CuCN₂ (copper(II) cyanamide) (#63), with the lattice vectors of NiCN₂
functional: PBEsol
remark: doubtful: the cells may be in different spin or electronic states, so their differences needn't come from the stated change
Γ-point frequency of the computational cell's topmost phonon branch: 2004 cm-1

RhNbGe (#216), uniaxial strain ε = +0.5% along [110]
functional: r2SCAN
ρ_calc: 8.488 g/cm^3
mean nearest-neighbour distance: 2.571 Å
shortest Ge–X distance (X in the first shell): 2.572 Å
distance from germanium to the furthest atom in its first coordination sphere: 2.577 Å
mean strain normal to the load axis: -0.155 %

HgNaCsTe₂ (#119)
functional: r2SCAN
average volume per atom: 36.6 Å3/atom

SnInAgZr (#47)
functional: WC
density of states N(E) averaged over approximately EF ± 0.2 eV: 0.381 states/eV per atom
mean carrier speed at the Fermi energy: 6.140 10⁵ m/s

alpha-tellurium(IV) oxide, -1% (110) biaxial strain
functional: rMGGAC
calculated minimum direct band gap: 3.759 eV
observed: unstrained TeO2 (alpha-TeO2 (paratellurite), P41212): smallest direct gap = 3.79 eV (powder, diffuse reflectance spectroscopy)

Pb3Si5 (Cm)
functional: r2SCAN
E_f: 0.32 eV per atom

AlInNbHf (#99)
functional: TM
E_f: -0.25 eV per atom

Sc₂CuLiSe₄ (#121)
functional: PBEsol
static dielectric constant: 9.7